First-principles data

| Compound | Space group | System | Functional | Computed direct band gap [eV] | experiment |
|---|---|---|---|---|---|
| AuBr | P42/ncm | +1.6% biaxial strain in the (001) plane | GW (G0W0 from PBE) | 2.666 | - |
| CsGeI3 | #127 | - | PBE0@PBE | 1.785 | CsGeI3 (R3m): band gap 1.74 eV (300 K, band-edge photoluminescence peak) |
| GeSi7 | #35 | - | mBJ | 1.092 | - |
| WMoS2Se2 | P3m1 | - | optB88-vdW | 1.452 | WMoS2Se2 (alloy, P63/mmc): optical gap 1.74 eV (nanostructure, UV-Vis absorbance) |
| SnO2 | #60 | same cell size and shape as TiO2 | PBE | 2.524 | SnO2 (Pbcn): band gap 3.74 eV (film, optical transmission) |
| MgZnSn2O6 | #146 | at 2 GPa | PBEsol | 2.089 | - |
| CsPbCl3 | #160 | ε_biax = +1% in the (0001) plane, all other strains zero | GW (G0W0 from PBE) | 3.288 | - |
| In4AsP3 | #215 | - | LDA | 0.338 | - |
| InAl2PAs2 | #119 | - | GW (G0W0 from PBEsol) | 1.902 | - |
| ZnCdTe2 | #115 | - | r2SCAN+D3(BJ) | 1.449 | - |
| 2H-CuScO2 | #194 | - | LDA | 2.308 | CuScO2 (3-layer polytype, R-3m): optical gap 3.88 eV (powder, UV-vis absorption spectra) |
| SrCaTi2O6 | #121 | -4.5% biaxial strain parallel to (001) | PBE | 2.378 | - |
| NaZnHBr2 | #47 | same cell size and shape as NaZnHCl2 | PBEsol | 2.190 | - |
| BaSrZrSnO6 | F-43m | - | HSE06@PBE | 6.082 | - |
| ScInAlN3 | #107 | - | PBE | 0.953 | - |
| GaAlN2 | P3m1 | -1.5% uniaxial strain along [0001] | HSE06@PBE | 4.089 | - |